DFT results

LiNbS3 in No. 148, +0.75% uniaxial strain along [1-100] by DFT (PBEsol) -> a-axis length 6.176 Å, cell parameter along the c axis 17.30 Å, crystal density 3.435 g/cm3, avg. NN distance r_NN 2.368 Å, minimum first-shell coordination distance d_min of S 2.331 Å, longest S bond length in the first coordination shell 2.604 Å
PbZrN2 in No. 156, at 3 GPa by PBE+D3(BJ) -> a-axis length 3.488 Å, cell parameter along the c axis 6.983 Å, crystal density 7.367 g/cm3, avg. NN distance r_NN 2.119 Å, minimum first-shell coordination distance d_min of Zr 2.031 Å, longest Zr bond length in the first coordination shell 2.078 Å
4H-Ge in P63/mmc by DFT (PBEsol) -> a-axis length 4.015 Å, cell parameter along the c axis 13.17 Å, crystal density 5.248 g/cm3, avg. NN distance r_NN 2.458 Å, minimum first-shell coordination distance d_min of Ge 2.455 Å, longest Ge bond length in the first coordination shell 2.479 Å; vs measured: a = 3.99, c = 13.107 Å (4-layer polytype, powder X-ray diffraction refinement); Ge (α, Fd-3m): density = 5.32 g/cm³
MgCdZn4O6 in Cm, -1.6% uniaxial strain along [010] by DFT (PBE) -> a-axis length 17.61 Å, cell length b 3.285 Å, cell parameter along the c axis 5.385 Å, crystal density 5.268 g/cm3, avg. NN distance r_NN 2.007 Å, minimum first-shell coordination distance d_min of Mg 1.946 Å
V11CrB8 in No. 10 by DFT (PBE) -> a-axis length 5.708 Å, cell length b 3.011 Å, cell parameter along the c axis 11.42 Å, lattice angle β of the conventional cell 90.00 °
RbCuMnN2 in No. 115, at 3 GPa by DFT (PBE) -> a-axis length 3.568 Å, cell parameter along the c axis 6.266 Å, crystal density 4.828 g/cm3, avg. NN distance r_NN 2.164 Å, minimum first-shell coordination distance d_min of Mn 1.984 Å, longest Mn bond length in the first coordination shell 1.984 Å
Co4GeSi3 in No. 146, -1% biaxial strain in the (0001) plane by r2SCAN meta-GGA -> a-axis length 6.191 Å, cell parameter along the c axis 7.775 Å, crystal density 7.577 g/cm3, avg. NN distance r_NN 2.300 Å, minimum first-shell coordination distance d_min of Co 2.286 Å, longest Co bond length in the first coordination shell 2.753 Å
MoW2N3 in No. 139, at 6 GPa by r2SCAN meta-GGA -> a-axis length 2.884 Å, cell parameter along the c axis 14.59 Å, crystal density 13.84 g/cm3, avg. NN distance r_NN 2.113 Å, minimum first-shell coordination distance d_min of W 2.149 Å, longest W bond length in the first coordination shell 2.221 Å